Computed values

ordered PbSnSe<sub>0.5</sub>STe<sub>0.5</sub> in Amm2 was studied in r2SCAN+rVV10, where its volume equals 27.3 Å^3/atom.

Within HSE06 hybrid DFT, ordered BeSiAs<sub>1.5</sub>P<sub>0.5</sub> in C2 is found to have a volume of 18.3 Å^3/atom.

Within rMS-RPBEl, Al<sub>Ru</sub> in SRO in I4/mcm (12.5% Al) is found to have an electronic density of states near the Fermi level (within about 0.4 eV) of 0.293 states/eV per atom, a spin polarisation near the Fermi level of -28.98 %, a net magnetic moment of the simulation cell (spin only) of 14.86 μB and a maximum site-projected spin moment of 1.525 μB.

Zn substituting for Ag in AgAlTe2 in I-42d (1 in 8) was studied in DFT (PBEsol), where its theoretical maximum gap around the Fermi energy equals 0.951 eV and its theoretical electronic gap between occupied and empty levels equals 0.000 eV. In the lab, undoped AgAlTe2 (I-42d) shows a band gap of 2.3 eV.

NbNi2Al in P4/mmm was studied in MACE-MPA-0 (machine-learned potential), where its enthalpy of formation equals -0.45 eV atom⁻¹.

GdSeO3Cl in Pnma was studied in DFT (PBEsol), where its volume equals 18.7 Å^3/atom.

A sheet of Li2HfCl6 in R-3 (1 layer) was studied in rVV10, where its cleaving energy equals 0.23 J m⁻².

Within HISS, the (100) surface of PdIn in C2/m (17.7 Å film) is found to have an electronic density of states near the Fermi level (within about 0.2 eV) of 0.358 states/eV per atom.

Within rev-vdW-DF2, a sheet of HfZr3S8 in P2/m (1 layer) is found to have an electron affinity of 5.41 eV.

A neutral Co-on-Fe antisite (next to 4 B, 1 Co, 7 Fe and 3 Mn) in MnFe6CoB4 in Cmm2 (36-atom cell) was studied in DFT (PBEsol), where its electronic density of states near the Fermi level (within about 0.4 eV) equals 0.927 states/eV per atom, its spin polarisation near the Fermi level equals 1.25 %, its net magnetic moment of the simulation cell (spin only) equals 33.65 μB and its maximum site-projected spin moment equals 1.847 μB.

Within PET-OMAD-S (machine-learned potential), Au4 Ca5 Pd1 in P4/mmm is found to have an enthalpy of formation of -0.72 eV atom⁻¹.

V<sub>Ti</sub>[0] (site 2 of 2) in Sn1 Te8 Ti4 in R-3m (26-atom cell, from the pure elements) was studied in DFT (PBEsol) (remark: doubtful), where its E<sub>form</sub> equals 3.11 eV.

Within r2SCAN+rVV10, Pd1 Pt3 Si4 Zr2 in P-4m2 is found to have an electronic density of states near the Fermi level (within about 0.4 eV) of 0.354 states/eV per atom.

Within rVV10, the (110) surface of NaO2 in Pa-3 (7.7 Å film) is found to have an electron affinity of 3.25 eV.

Within r2SCAN meta-GGA, a (110)-oriented film of Cu1 Ta2 W1 (about 9 Å thick, with Rh for the outermost Cu) is found to have an electronic density of states near the Fermi level (within about 0.2 eV) of 0.785 states/eV per atom.

ordered Co<sub>2</sub>FeSi<sub>0.75</sub>Ge<sub>0.25</sub> in Pm-3m was studied in OFR2 (remark: doubtful: it includes the strain energy of another functional's geometry), where its energy of mixing ΔE<sub>mix</sub> (reference states: Co<sub>2</sub>FeSi and Co<sub>2</sub>FeGe, both in space group Fm-3m) equals 1.797 meV/atom.

S<sub>i</sub>[0] in Cu5 S7 Si2 in C2 (28-atom cell) was studied in MS-PBEl, where its electronic density of states near the Fermi level (within about 0.4 eV) equals 0.383 states/eV per atom.

The (110) facet of Al3 Ni1 Pt1 Ru1 in P4mm (6.4 Å film) was studied in HISS (remark: doubtful: it includes the strain energy of another functional's geometry), where its γ<sub>surf</sub> equals 1.91 J m⁻².

Within HSE06 hybrid DFT, the (11-20) facet of ordered Hf<sub>0.25</sub>Zr<sub>0.75</sub>Sb<sub>0.5</sub>P<sub>0.5</sub> in P3m1 (7.6 Å film) is found to have a theoretical bandgap energy of 0.00 eV.

The (110) surface of CuInSn in F-43m (13.4 Å film) was studied in HSE06 hybrid DFT (remark: doubtful: it includes the strain energy of another functional's geometry), where its γ<sub>surf</sub> equals 0.59 J m⁻².

Neutral vanadium on the tin site (10-fold site) in Sn4 V6 Zr1 in C2/m (33-atom cell) was studied in SCAN+rVV10, where its electronic density of states near the Fermi level (within about 0.4 eV) equals 0.674 states/eV per atom.

The (10-10) facet of Cd1 Se3 Zn2 in P31m (18.4 Å film) was studied in HSE06 hybrid DFT, where its theoretical bandgap energy equals 2.31 eV.

Within HSE06 hybrid DFT, Al substituting for Sn (next to 3 Ge and 1 Sn) in Sn3Ge3Si2 in Pm (1 in 12) is found to have an electronic density of states near the Fermi level (within about 0.4 eV) of 0.128 states/eV per atom.

Within DFT-LDA, the (010) facet of Ni1 Sb1 Sn1 in Pmn2<sub>1</sub> (10.9 Å film) (remark: doubtful) is found to have an electronic density of states near the Fermi level (within about 0.2 eV) of 0.591 states/eV per atom.